Calculated properties

Crystal  Space group  Case  Theory  Remark  Result  experiment
Mg2Zn5O7 (magnesium zinc oxide)  R3m  -  rigid-ion Morse (force field)  -  elastic constant C44 30.71 GPa; Poisson's ratio (Hill average) 0.385; longitudinal speed of sound in a polycrystal 6.212 km/s; transverse speed of sound in a polycrystal 2.689 km/s; elastic Debye temperature 397.4 K  -
SnSSe  -  freestanding sheet  r2SCAN  -  lattice constant a 3.754 Å; mean distance to the nearest neighbour 2.632 Å; height between the outermost atoms 3.036 Å  -
GeSi14C  P3m1  -  PBEsol  -  density of states within about 0.4 eV of the Fermi level 0.077 states/eV per atom  -
AuInSn intermetallic  Amm2  [001] axis strained uniaxially by -1%  LDA  -  theoretical band gap 0.00 eV  -
YScAlN3 (yttrium scandium aluminum nitride)  P3m1  -  LDA  -  formation energy -2.08 eV per atom  -
GeSi2  C2/m  [100] axis strained uniaxially by +1.5%  LDA  -  volume 20.4 Å³ per atom  -
2H-CuAlO2  P63/mmc  +1.2% (0001) biaxial strain  PBEsol+D3(BJ)  -  volume 9.9 Å³ per atom  unstrained CuAlO2 (P63/mmc): volume 9.99 Å³/atom (diffraction)
Hf2ZrSnO8  P-4m2  -  PBEsol  doubtful  hole mass (harmonic mean over directions) 1.652 m_e  -